r²SCAN+rVV10 run on NiSnBr6 (space group P-31c, No. 163) finished: cell volume per atom = 28 Å³/atom
DFT (LDA) run on ordered HgSe0.5S0.5 (space group P-4m2, No. 115) finished: cell volume per atom = 26 Å³/atom
DFT-r2SCAN run on Ga2TiO5 (space group P21/c), no spin finished: cell volume per atom = 11 Å³/atom
DFT-HSE06 run on dizinc stannate (space group R-3, No. 148) finished: cell volume per atom = 13 Å³/atom
DFT-r2SCAN run on Hg3SeS2 (space group Cc, No. 9) finished: cell volume per atom = 27 Å³/atom
DFT-r2SCAN run on CoZn3 (space group I4/mmm, No. 139) finished: cell volume per atom = 13 Å³/atom
DFT-r2SCAN run on Pd3Te2 (space group R32, No. 155) finished: cell volume per atom = 22 Å³/atom
DFT-r2SCAN run on Cu2NiO3 (space group I4/mmm, No. 139) finished: cell volume per atom = 10 Å³/atom
r²SCAN+rVV10 run on Mg3Se2S (space group Cc) finished: cell volume per atom = 25 Å³/atom
DFT-r2SCAN run on Al4GeS7 (space group Pmn2_1, No. 31) finished: cell volume per atom = 24 Å³/atom
DFT-r2SCAN run on SrZrGeO5 (space group C2/c) finished: cell volume per atom = 14 Å³/atom
r²SCANh run on RbCuO2 (space group Cmcm, No. 63) finished: cell volume per atom = 19 Å³/atom; vs expt.: volume 19.50 Å³/atom (diffraction)
DFT-r2SCAN run on YTa2N4 (space group Cmcm, No. 63) finished: cell volume per atom = 12 Å³/atom
r²SCAN+rVV10 run on germanium(IV) selenide (space group Ibam, No. 72) finished: cell volume per atom = 29 Å³/atom
r²SCAN+rVV10 run on ordered CdTe0.25Se0.75 (space group Pmm2, No. 25) finished: cell volume per atom = 30 Å³/atom
DFT-r2SCAN run on Ti4MnRu3 (space group P4/mmm, No. 123) finished: cell volume per atom = 14 Å³/atom